Computed values

MgCdS$_2$ [P3m1, No. 156], uniaxial strain ∥ [1-100]: -1% | BEEF-vdW | computed bandgap: 1.97 eV
SnGeSi6 [Pm], +2.25% shear strain between [100] and [001] | r2SCAN (remark: without LO-TO splitting) | highest optical phonon frequency at Γ: 498 cm-1
BaCaF$_2$Br$_2$ [P4mm, No. 99] | PET-MAD-S 1.6 (machine-learned potential) | Voigt–Reuss–Hill shear modulus: 19.48 GPa | VRH-averaged elastic modulus E: 49.92 GPa | elastic stiffness coefficient c$_{11}$: 74.60 GPa | elastic stiffness coefficient c$_{12}$: 26.38 GPa | elastic stiffness coefficient c$_{13}$: 30.10 GPa | elastic stiffness coefficient c$_{33}$: 38.51 GPa
bismuth selenobromide [P6$_3$mc, No. 186] | HSE06+D3 | computed bandgap: 1.96 eV [observed: BiSeBr (Pnma): optical gap 1.54 eV (light polarised E perpendicular to c)]
LaCoH$_6$ [R-3m, No. 166], under biaxial strain of -1.5% in the (0001) plane | rMGGAC | computed bandgap: 2.28 eV
NiAs-type barium monoxide [P6$_3$/mmc, No. 194], under biaxial strain of -1% in the (10-10) plane | PET-OMAD-S+D3(BJ) (machine-learned potential) | lowest Γ-point phonon frequency excluding acoustic modes (imaginary reported as negative): 88.98 cm-1 | lattice thermal conductivity at room temperature, averaged over x, y and z: 5.671 W/m·K | lattice thermal conductivity perpendicular to the c axis at room temperature: 5.006 W/m·K | c-axis κ$_{lat}$ at room temperature: 7.001 W/m·K | direction-averaged lattice contribution to the thermal conductivity at room temperature with every element isotopically pure: 5.688 W/m·K [observed: unstrained BaO (Fm-3m): thermal conductivity 2.3 W/(m K) (300 K), thermal conductivity 3 W/(m K) (ceramic, 298 K)]
BeZnTe$_2$ [Pmc2$_1$, No. 26] | r2SCAN (remark: without LO-TO splitting) | highest optical phonon frequency at Γ: 464 cm-1
Sr$_2$As$_2$O$_2$Te$_2$Se [C2/m, No. 12] | PBEsol | hole effective mass (harmonic mean over directions): 0.259 m_e | Voigt–Reuss–Hill shear modulus: 26.02 GPa | VRH-averaged elastic modulus E: 64.66 GPa | highest Γ-point phonon frequency of the simulation cell: 626.3 cm-1 | isotropic Poisson ratio (VRH): 0.243 | longitudinal wave velocity of the polycrystalline aggregate: 3.731 km/s